brannerite-type MnV2O6 (space group C2/m) / r2SCAN / calculated band gap: 1.0 eV; vs experiment: band gap = 1.31 eV (powder, diffuse reflectance)
MnPt<sub>3</sub>O<sub>4</sub> (space group Pm-3n, #223) / Meep, on r²SCAN+U / wire-grid extinction ratio at 365 nm: 18.7 dB / wire-grid transmittance at 365 nm: 69 %
cadmium tin diphosphide chalcopyrite / r2SCAN / bulk modulus: 65 GPa
(10-11)-oriented MgBe<sub>3</sub>GeN<sub>4</sub> surface (space group P3m1, #156) / r2SCAN (remark: may be polar) / surface energy: 1.4 J/m²
Li7V2O6F3 (space group C2/m) / r²SCAN+U / density: 3.34 g/cm³ / energy above competing phases: 22 meV/atom
SmNiC<sub>2</sub> (space group Amm2, #38) / PBEsol / resistivity at 300 K of a square wire 8 nm wide: 51.5 μΩ cm
LiMnF<sub>3</sub> (space group Pc, #7) / a switching path (energies and Berry phases in r²SCAN+U) / ideal switching field: 83.8 MV/cm
(112)-oriented CaIrSi<sub>3</sub> surface (space group I4mm, #107) / r2SCAN / surface energy: 1.2 J/m²
Sc<sub>2</sub>SbO<sub>2</sub> (space group I4/mmm, #139) / r2SCAN / shear modulus: 35 GPa / Young's modulus: 94 GPa
palladium monoselenide (PdSe) (space group P4<sub>2</sub>/m, #84) / HSE06 / calculated band gap: 0.3 eV; vs experiment: band gap = 0.2 eV (thermal gap)
AgThNTe (space group P4/nmm, #129) / r²SCAN with the gap of HSE06, with independent particles / highest principal refractive index at 633 nm: 3.40
SiTeSe (space group I212121), carriers: holes, per-atom: 0.1 / PBEsol / superconducting temperature with 0.1 holes per atom: 2.5 K / superconducting temperature by anisotropic theory with 0.1 holes per atom: 2.7 K / electron-phonon coupling λ with 0.1 holes per atom: 0.73 / logarithmic mean energy of the phonons that couple with 0.1 holes per atom: 6.4 meV
TaTc (space group Pm-3m) / r2SCAN / magnetic moment: 0.0 μB per atom
ScAsS (space group P3m1, #156) / r2SCAN / bulk modulus: 27 GPa
tetraphosphorus hexasulfide (P<sub>4</sub>S<sub>6</sub>) (space group P2<sub>1</sub>/c, #14), (021) facet / r²SCAN+rVV10 / surface energy: 0.1 J/m²
Na<sub>2</sub>B<sub>14</sub>P<sub>2</sub>O<sub>5</sub>N<sub>14</sub>H<sub>2</sub> (space group P-1, #2) / r²SCAN+rVV10 / volume: 10 Å³ per atom